[HSE] MnAu5Cu (space group P4/mmm, tetragonal), Mn(i)^{×}, 28-atom cell: density of states N(E) averaged over approximately E_F ± 0.4 eV = 0.243 states/eV per atom, near-E_F spin polarization = -14.19 %, total spin magnetic moment of the cell = 23.29 Bohr magnetons, max. atomic spin moment m_s = 4.607 Bohr magnetons
[r2SCAN+rVV10] Fe2Te (space group P-3m1, trigonal), free-standing 2D crystal, 2 layers (remark: doubtful): cleavage energy E_cl = 0.42 J/m2
[DFT-LDA] Ti4Pd4Zn (space group I4/mmm, tetragonal), (001)-oriented surface, 7.6 Å film: work function Φ = 4.35 eV
[HSE] wolframite-type gallium orthotantalate: shortest interatomic distance = 1.897 Å
[vdW-DF-cx] Hf2ZrSn2S10 (space group Cm, monoclinic), Zr(Sn)^{×} (site 2 of 2), 30-atom cell, from the pure elements (remark: doubtful: it includes the strain energy of another functional's geometry): E_f = -3.89 eV
[vdW-DF3-opt1] Au3Cu2Zn3 (space group P-62m, hexagonal), (10-10)-oriented surface, 18.1 Å film (remark: doubtful: the k-mesh, or the interpolation on it, may be too coarse): work function Φ = 4.75 eV
[HSE] Ge5Si (space group P31m, trigonal), Ga(Si), 1 in 6 (remark: doubtful: it includes the strain energy of another functional's geometry): ΔE_sub = 0.27 eV
[GGA-PBEsol] Ge5Si2C (space group Pm, monoclinic), Al(Ge) (site 4 of 5), 2.5% Al: density of states N(E) averaged over approximately E_F ± 0.4 eV = 0.150 states/eV per atom
[HISS] Ba2TlNbO6 (space group I4/m), In substituting for Tl, 1 in 4: computed maximum gap around the Fermi energy = 4.689 eV, computed E_LUMO − E_HOMO = 4.689 eV
[PBEsol+SOC] americium monoantimonide (space group R-3m, rhombohedral): density of states N(E) averaged over approximately E_F ± 0.4 eV = 1.987 states/eV per atom, max. atomic spin moment m_s = 5.952 Bohr magnetons, maximum absolute local orbital moment = 1.081 Bohr magnetons
[HSE06+D3(BJ)] As2SO (space group P-1, triclinic) (remark: doubtful): computed E_gap = 0.49 eV
[HSE] NaAgF2 (space group C2/m, monoclinic), (100)-oriented surface, 8.2 Å film: specific surface energy = 0.17 J/m2
[HISS] ordered NiSe0.5S1.5, Te(Se) in a sheet, 1 in 6 (remark: doubtful): ionization energy = 5.91 eV
[mBEEF] TaW (space group P-1), (100) surface, 10.5 Å film: density of states N(E) averaged over approximately E_F ± 0.2 eV = 0.911 states/eV per atom
[optPBE-vdW] NbS (space group P3m1): density of states N(E) averaged over approximately E_F ± 0.4 eV = 0.579 states/eV per atom
[HSE] Ga2BN3 (space group Imm2, orthorhombic), (100)-oriented surface, 5.9 Å film (remark: doubtful: it includes the strain energy of another functional's geometry): specific surface energy = 1.46 J/m2
[r²SCAN] Co3NiCu2 (space group P-6m2, hexagonal), (11-20)-oriented surface, 3.7 Å film (remark: doubtful): near-E_F spin polarization = -65.29 %
[GGA-PBEsol] BaCu2GaS4 (space group I-42m, tetragonal): E_form = -0.86 eV/atom
[MACE-MPA-0 (machine-learned potential)] VTa4NbC6 (space group P3m1, trigonal), Ti(V), 1 in 4: ΔE_sub = -1.54 eV
[r2SCAN+rVV10] MnCo5Al4 (space group P4/mmm): density of states N(E) averaged over approximately E_F ± 0.4 eV = 0.406 states/eV per atom, near-E_F spin polarization = 26.77 %, max. atomic spin moment m_s = 3.215 Bohr magnetons
[revPBE0] ilmenite zinc tin trioxide, Re(Zn), 1 in 8 (remark: doubtful): computed maximum gap around the Fermi energy = 2.031 eV; vs expt.: undoped ZnSnO3 (R-3): optical gap = 3.7 eV (at an unstated temperature, by optical absorption)
[GGA-PBEsol] UPb2 (space group Cmmm, orthorhombic), (100)-oriented surface, 6.7 Å film (remark: doubtful: the result may have an error that comes from the set-up or the analysis): max. atomic spin moment m_s = 1.468 Bohr magnetons
[r2SCAN+rVV10] orthorhombic SiSe2 (space group Ibam), Mg substituting for Si, 1 in 12 (remark: doubtful: it includes the strain energy of another functional's geometry): ΔE_sub = 0.89 eV
[r²SCAN] HfTi2Sb (space group Cmcm, orthorhombic): lattice constant a = 3.937 Å, lattice constant b = 20.10 Å, lattice parameter c = 3.941 Å, volumetric mass density = 8.433 g cm⁻³, nearest-neighbor distance averaged over all atoms = 2.839 Å, shortest interatomic distance = 2.785 Å
[HISS] CrMo2CN2 (space group P-6m2), S substituting for N, 1 in 8: total spin magnetic moment of the cell = 10.96 Bohr magnetons, max. atomic spin moment m_s = 2.499 Bohr magnetons
[GGA-PBEsol] AgZn4 (space group C2/m, monoclinic), (001)-oriented surface, 5.5 Å film (remark: doubtful): density of states N(E) averaged over approximately E_F ± 0.2 eV = 0.340 states/eV per atom
[PET-OMat-S (machine-learned potential)] InMnGaF6 (space group P312, trigonal), (11-20)-oriented surface, 8.1 Å film: specific surface energy = 0.36 J/m2
[GGA-PBEsol] PdSn (space group P6_3/mmc, hexagonal), (10-10)-oriented surface, 3.5 Å film: density of states N(E) averaged over approximately E_F ± 0.2 eV = 0.575 states/eV per atom
[rVV10] antimony sulfide bromide (space group C2/m, monoclinic), Sb(S)^{×}, 36-atom cell: total spin magnetic moment of the cell = 1 Bohr magnetons, max. atomic spin moment m_s = 0.206 Bohr magnetons
[mTASK] Li5PS (space group P4/mmm), neutral P vacancy, 56-atom cell: computed maximum gap around the Fermi energy = 2.409 eV, computed E_LUMO − E_HOMO = 0.000 eV
[r²SCAN] MgZnMo2N4 (space group P-3m1, trigonal), P(N) (next to 3 Mg and 3 Mo), 1 in 16: lattice constant a = 2.936 Å, lattice parameter c = 10.97 Å, ⟨d_NN⟩ (dopant site, 6-fold coordination) = 2.308 Å, volumetric strain based on volume per atom = 3.959 %
[GGA-PBEsol] Mn2Fe3Ni3 (space group P4mm, tetragonal), Pd(Ni) (next to 4 Fe, 4 Mn and 4 Ni), 1 in 12 (remark: doubtful): density of states N(E) averaged over approximately E_F ± 0.4 eV = 1.044 states/eV per atom, near-E_F spin polarization = 33.61 %, total spin magnetic moment of the cell = 4.616 Bohr magnetons, max. atomic spin moment m_s = 2.883 Bohr magnetons